We ran r²SCAN on AlMnAgTe3 (Cm) (remark: not the ground state) and found that its ΔHf is -0.47 eV/atom. We ran r²SCAN on VCr3Se5S (P1) and found that its mean S–neighbor distance (4 nearest neighbors) is 2.428 angstrom. When CGe3 (P-4m2) is calculated with HSE06, the computed bandgap energy is 0.00 eV. We ran PET-OMat-S (machine-learned potential) on AgPdY2 (P4/mmm) (-2% (110) biaxial strain) and found that its atomic volume is 22.5 Å³/atom. When MgY2SiN4 (I-42m) is calculated with MACE-MPA-0 (machine-learned potential) (remark: without LO-TO splitting), the highest phonon wavenumber at q = 0 (without LO–TO splitting) is 722 cm⁻¹. When IrAlS (Pmn21) is calculated with GGA-PBEsol (remark: without LO-TO splitting), the highest phonon wavenumber at q = 0 (without LO–TO splitting) is 448 cm⁻¹. We ran r²SCAN on LiVS3 (Cm) and found that its avg. 1NN shell distance (S site) is 2.238 angstrom. When Rh2TiHf3 (P4mm) (-2.25% (001) biaxial strain) is calculated with SCAN, the atomic volume is 17.1 Å³/atom. When TiAl2BaO6 (R-3) is calculated with HSE06, the average electron effective mass is 2.32 m_0. We ran LDA on cubic ZnS (uniaxial strain ε = +2% along [110]) and found that its atomic volume is 18.6 Å³/atom. In the lab, unstrained ZnS (F-43m) shows a volume of 19.84 Å³/atom (diffraction). When SbGeSi6 (R3) is calculated with PET-OMat-S (machine-learned potential), the B0 is 63 GPa. We ran MACE-MPA-0 (machine-learned potential) on SrBaSe2O8 (P-3m1) and found that its c44 is 23.43 GPa, its maximum phonon frequency at Γ (simulation cell) is 844.8 cm⁻¹, its Poisson's ratio νH in the Hill approximation is 0.331, its longitudinal acoustic velocity (polycrystalline average) is 4.484 km s⁻¹, its shear sound speed (polycrystalline) is 2.255 km s⁻¹ and its elastic-constant Debye temperature TD is 280.6 K.